{"compound": "AsGa3In3P5", "space_group": "No. 156", "system": "+4.5% shear deformation between [1-100] and [0001]", "method": "DFT-PBEsol", "remark": "doubtful: the gap is so narrow that the bands may be crossed or inverted", "calculated minimum direct energy gap [eV]": 0.060}
{"compound": "AgCrSeTe", "space_group": "No. 160", "system": "-1.5% (0001) biaxial strain", "method": "DFT-PBEsol", "highest spin magnetic moment among all atomic sites [Bohr magnetons]": 2.927, "E_strain [meV per atom]": 2.934, "mean in-plane normal stress in the tension-positive convention [GPa]": -1.363}
{"compound": "ordered Sn0.5Si0.5S2", "space_group": "No. 164", "method": "MACE-MPA-0 (machine-learned potential)", "remark": "without LO-TO splitting", "highest phonon wavenumber at q = 0 (without LO–TO splitting) [cm-1]": 401}
{"compound": "HfNbSi2", "space_group": "No. 47", "method": "DFT-PBEsol", "DOS within ~0.2 eV of E_F [states/eV per atom]": 0.545, "⟨v_F⟩ [10⁵ m/s]": 5.290}
{"compound": "ordered In0.5Al0.5N", "space_group": "No. 156", "method": "DFT-PBE", "remark": "doubtful: it includes the strain energy of another functional's geometry", "E_form [eV atom⁻¹]": -0.51}
{"compound": "Mo2S8TaW", "space_group": "No. 25", "system": "under uniaxial strain of +3.6% in the [100] direction", "method": "DFT-PBE", "DOS within ~0.4 eV of E_F [states/eV per atom]": 0.215}
{"compound": "BaO6SrTi2", "space_group": "No. 225", "method": "r2SCANh", "remark": "doubtful: the cells may differ in a second way, such as a distortion that only some of them made, so their differences needn't come from the stated change", "calculated bandgap energy [eV]": 2.97, "experiment": "Ba0.5Sr0.5TiO3 (alloy, Pm-3m): optical gap = 3.2 eV (film, spin-coated at 8000 rpm on Si, annealed at 850 C, Tauc plot from reflectance)"}
{"compound": "SnSi5", "space_group": "C2/m", "method": "DFT-PBEsol", "remark": "doubtful: the gap is so narrow that the bands may be inverted", "hole conductivity effective mass (directional harmonic mean) [m_0]": 0.182}
{"compound": "Ga6S2Se3Te", "system": "free-standing 2D crystal", "method": "BLYP+D3", "remark": "doubtful", "electron affinity [eV]": 4.14}
{"compound": "C2Cd2Mn3Ni3", "space_group": "No. 99", "method": "PET-OMat-S (machine-learned potential)", "mean atomic volume [Å3/atom]": 11.9}
{"compound": "PtW", "space_group": "No. 129", "method": "DFT (LDA)", "mean atomic volume [Å3/atom]": 15.0}
{"compound": "LaNaO6Ti2", "space_group": "No. 123", "system": "under uniaxial strain of -2.4% in the [010] direction", "method": "DFT-PBEsol", "E_strain [meV per atom]": 5.669, "stress along the uniaxial loading direction (positive for tension) [GPa]": -6.313}
{"compound": "Al2Ge2S5", "space_group": "No. 164", "method": "DFT (LDA)", "remark": "doubtful", "DOS within ~0.2 eV of E_F [states/eV per atom]": 0.052}
{"compound": "ordered MgS0.5Te0.5", "space_group": "No. 123", "system": "under an applied pressure of 2 GPa", "method": "GLLB-SC", "electron band mass [m_0]": 0.31}
{"compound": "SiO2", "space_group": "C2/c", "method": "non-SCC DFTB (tight binding)", "mean atomic volume [Å3/atom]": 13.9, "experiment": "volume = 17.22 Å³/atom (diffraction)"}
{"compound": "cubic perovskite O3PbTi", "system": "starting from the Pm-3m structure", "method": "DFT-HSE06", "calculated bandgap energy [eV]": 2.69}
{"compound": "Bi2Se3", "system": "free-standing 2D crystal, +2% in-plane biaxial strain", "method": "DFT-PBE", "E_strain [meV per atom]": 5.406, "average in-plane stress (tensile positive) [N/m]": 1.517}
{"compound": "F6K2NiRb", "space_group": "No. 87", "method": "PBE+U", "lattice parameter along the a axis [angstrom]": 6.179, "length of lattice vector c [angstrom]": 9.272}
{"compound": "Si2Sn", "space_group": "No. 8", "system": "under uniaxial strain of +2.4% in the [100] direction", "method": "DFT-PBEsol", "calculated bandgap energy [eV]": 0.00}
{"compound": "AuInSn3", "space_group": "No. 9", "system": "+1% (100) biaxial strain", "method": "revPBE", "DOS within ~0.2 eV of E_F [states/eV per atom]": 0.448, "mean in-plane normal stress in the tension-positive convention [GPa]": 0.636}
{"compound": "Pd2GeSi", "space_group": "Pmn21", "method": "SevenNet-0 (machine-learned potential)", "mean atomic volume [Å3/atom]": 15.7}
{"compound": "Al3As2Sb", "space_group": "No. 156", "method": "DFT-PBEsol", "elastic modulus C33 [GPa]": 126.9, "elastic modulus C44 [GPa]": 30.39, "Poisson's ratio (Voigt–Reuss–Hill average)": 0.270, "estimated Vickers hardness (empirical correlation) [GPa]": 5.256, "speed of sound (longitudinal, polycrystalline) [km/s]": 5.321, "v_t (polycrystal) [km/s]": 2.985}
{"compound": "Bi2Se2Te", "system": "free-standing 2D crystal, +2% in-plane biaxial strain", "method": "DFT-r2SCAN", "ionization potential (IP) [eV]": 6.29}
{"compound": "AgNa3S2", "space_group": "No. 72", "system": "(001) in-plane biaxial strain of +1%, no out-of-plane cell relaxation", "method": "DFT-PBEsol", "electron band mass [m_0]": 0.37}
{"compound": "AlC4SiTi6", "space_group": "No. 187", "method": "DFT-PBEsol", "lattice parameter along the a axis [angstrom]": 3.048, "length of lattice vector c [angstrom]": 18.03, "volumetric mass density [g/cm³]": 4.467, "⟨d_NN⟩ [angstrom]": 2.202, "experiment": "Ti3Si0.5Al0.5C2 (alloy, P63/mmc): density = 4.35 g/cm³ (polycrystal, 298 K)"}
{"compound": "wurtzite ZnO", "space_group": "P63mc", "method": "DFT-PBE", "mean atomic volume [Å3/atom]": 12.4, "experiment": "volume = 11.90 Å³/atom (293 K, diffraction)"}
{"compound": "KI", "space_group": "Cmcm", "method": "DFT-r2SCAN", "mean atomic volume [Å3/atom]": 42.1, "experiment": "KI (Fm-3m): volume = 43.78 Å³/atom (diffraction)"}
{"compound": "Ga5AlN4P2", "space_group": "Cm", "system": "-2% biaxial strain in the (001) plane", "method": "DFT-PBE", "maximum distance from Ga to its first-shell neighbors [angstrom]": 2.323, "strain perpendicular to the (001) plane [%]": 1.458}
{"compound": "InAlBi2", "space_group": "R3m", "method": "DFT-PBE", "remark": "doubtful", "DOS within ~0.2 eV of E_F [states/eV per atom]": 0.044}
{"compound": "Ag3Cu3Sn2", "space_group": "No. 38", "system": "+1% (010) biaxial strain", "method": "DFT-PBE", "lattice parameter along the a axis [angstrom]": 4.574, "b lattice parameter [angstrom]": 5.816, "length of lattice vector c [angstrom]": 10.43, "volumetric mass density [g/cm³]": 8.997, "⟨d_NN⟩ [angstrom]": 2.763, "shortest Cu–neighbor distance in the first coordination shell [angstrom]": 2.640}
{"compound": "Si6TaTiV", "space_group": "No. 3", "system": "-1% (001) biaxial strain", "method": "DFT-r2SCAN", "maximum distance from Ta to its first-shell neighbors [angstrom]": 2.711, "strain perpendicular to the (001) plane [%]": 0.385}
{"compound": "HgZnTe2", "space_group": "P-4m2", "system": "-3% uniaxial strain along [001]", "method": "DFT-PBE", "E_strain [meV per atom]": 2.751, "stress along the uniaxial loading direction (positive for tension) [GPa]": -0.825}